We ran rSCAN on Mo1 Nb2 S8 W1 (P3m1, no. 156) and found that its theoretical band gap is 0.0 eV.
We ran DFT-LDA on Al3 As1 P2 (Cm, no. 8) and found that its theoretical band gap is 1.4 eV.
When Bi3 Ni4 Sb1 (P-3m1, no. 164) (P-3m1 order with 25% unlike pairs) is calculated with DFT (PBEsol), the theoretical band gap is 0.0 eV.
We ran HSE06@PBE on Al2 Ga1 In1 P4 (Pmm2, no. 25) and found that its theoretical band gap is 2.2 eV.
When Ag1 F2 Li1 (R-3m, no. 166) is calculated with PBE+D3(BJ), the theoretical band gap is 1.9 eV.
We ran GW (G0W0 from PBE) on Al2 As2 Ga1 P1 (P3m1, no. 156) (-1.2% biaxial strain in the (0001) plane) and found that its theoretical band gap is 1.7 eV.
We ran non-SCC DFTB+LJ (tight binding) on rhombohedral MoS2 (+0.5% biaxial strain in the (0001) plane) and found that its theoretical band gap is 1.6 eV.
When Cu1 O6 Sn5 (Cm, no. 8) is calculated with LAK, the theoretical band gap is 0.0 eV.
When Gd2 O2 Te1 (I4/mmm, no. 139) is calculated with PBE0, the theoretical band gap is 2.4 eV.
We ran DFT (PBEsol) on Ga3AlP2As2 (Cm) (-1.5% uniaxial strain along [001]) and found that its theoretical band gap is 1.0 eV.
When Ge1 N8 Si2 Sn2 Zr1 (Pm, no. 6) (-3% uniaxial strain along [001]) is calculated with r2SCAN meta-GGA, the theoretical band gap is 1.8 eV.
We ran PBE0@PBE on Ge1 N2 Sn1 (Ima2, no. 46) (-0.5% biaxial strain in the (001) plane) and found that its theoretical band gap is 1.9 eV.
When O3 Sr1 Ti1 (Amm2, no. 38) (-1.5% uniaxial strain along [001]) is calculated with B3LYP, the theoretical band gap is 3.8 eV. Experimentally, unstrained O3 Sr1 Ti1 (perovskite, Pm-3m) has a band gap of 3.25 eV (indirect).
When Ca3Cu2O4Cl2 (I4/mmm) is calculated with TPSS, the theoretical band gap is 0.0 eV. When Ca3Cu2O4Cl2 (I4/mmm) is measured, the band gap is 1.4 eV (single crystal, 77 K, scanning tunnelling spectroscopy).
We ran DFT-LDA on As1 Ga3 Sb2 (P3m1, no. 156) (+3% biaxial strain in the (0001) plane) and found that its theoretical band gap is 0.0 eV.
We ran DFT (PBE) on In1 N4 Sc2 Y1 (I-4m2, no. 119) and found that its theoretical band gap is 0.7 eV.
When Nb1 P2 Ta1 (C2, no. 5) is calculated with HSE06 hybrid DFT, the theoretical band gap is 0.0 eV.
When Al2 Mg1 O4 (I4/mmm, no. 139) is calculated with LAK, the theoretical band gap is 0.2 eV.
When Nb1 O8 Sc2 Ta1 (P2, no. 3) (-2.4% uniaxial strain along [100]) is calculated with DFT-LDA, the theoretical band gap is 3.7 eV.
We ran HSE06@PBE on an ultrathin sheet of Ga1 S1 (+1.5% biaxial strain in its plane) and found that its theoretical band gap is 3.1 eV.
We ran r2SCAN meta-GGA on rhombohedral Al4C3 (R-3m, no. 166) (+1.2% biaxial strain in the (11-20) plane) and found that its theoretical band gap is 1.6 eV. Experiment gives unstrained Al4C3 (R-3m) a band gap of 3.0 eV (approximate value).
When K2 Li8 Nb1 O10 Sb1 (P1, no. 1) is calculated with LDA+U, the theoretical band gap is 3.6 eV.
We ran HSE06@PBE on Bi2STe2 (Cm) and found that its theoretical band gap is 0.5 eV. Measurements on Bi2STe2 (R-3m) find a band gap of 0.22 eV (polycrystal, from the Seebeck coefficient against temperature).
We ran DFT-LDA on Fe2 O6 Ru1 Sb1 (R3, no. 146) and found that its theoretical band gap is 0.0 eV.